Q: What does PET-OMat-S (machine-learned potential) give for VWMo2Si8 [P4/mmm, No. 123] (remark: without LO-TO splitting)?
A: The ω_max(Γ) is 417 1/cm.

Task: estimate the mBEEF result for InGaS2 [Pmn21, No. 31].
Answer: calculated band gap 1.78 eV

Task: estimate the GGA-PBEsol result for MoRu3Al2 [P4/mmm].
Answer: C33 353.1 GPa, C44 135.9 GPa, ν_VRH 0.304, vL (polycrystal) 6.500 km/s, polycrystalline shear wave velocity 3.452 km/s and Debye temperature from elastic wave velocities 481.1 K

Q: What does HLE16 give for Hg2ZnSSe2 [Imm2, No. 44] (in the Cd2ZnSSe2 lattice)?
A: The calculated Eg^dir is 0.817 eV.

Q: What does GGA-PBEsol give for Sn3Ge5 [Pmm2, No. 25]?
A: The average volume per atom is 27.1 Å³ per atom.

Task: estimate the r2SCAN meta-GGA result for MgZn4Se3Te2 [Cm, No. 8] (ε_biax = +1% in the (001) plane).
Answer: unit-cell parameter a 13.97 angstrom, cell parameter along the b axis 4.224 angstrom, c 10.23 angstrom, density ρ 4.965 g/cm^3, mean NN distance 2.510 angstrom and min. Zn–1NN distance 2.456 angstrom

Q: What does r²SCAN+rVV10+SOC give for AgCuAl2Te4 [I-4, No. 82] (ε_biax = +3% in the (100) plane)?
A: The average volume per atom is 29.2 Å³ per atom.

Q: What does r²SCAN0 give for MgGa2SiN4 [I-42m, No. 121] (ε_biax = -1.5% in the (001) plane)?
A: The calculated Eg^dir is 5.532 eV.

Q: What does GGA-PBEsol give for InGaPAs [P3m1, No. 156] (remark: without LO-TO splitting)?
A: The ω_max(Γ) is 353 1/cm.

Q: What does mBEEF give for barium diiodide (BaI2) [P-62m, No. 189]?
A: The average volume per atom is 44.5 Å³ per atom.
Measurements on BaI2 (Pnma) find a volume of 42.18 Å³/atom (diffraction).

Task: estimate the HSE06 hybrid DFT result for PdNi2Al [P4/mmm, No. 123] (at p = 5 GPa).
Answer: calculated band gap 0.00 eV

Q: What does vdW-DF3-opt2 give for ScIr2Ga4 [R-3m, No. 166]?
A: The average volume per atom is 16.1 Å³ per atom.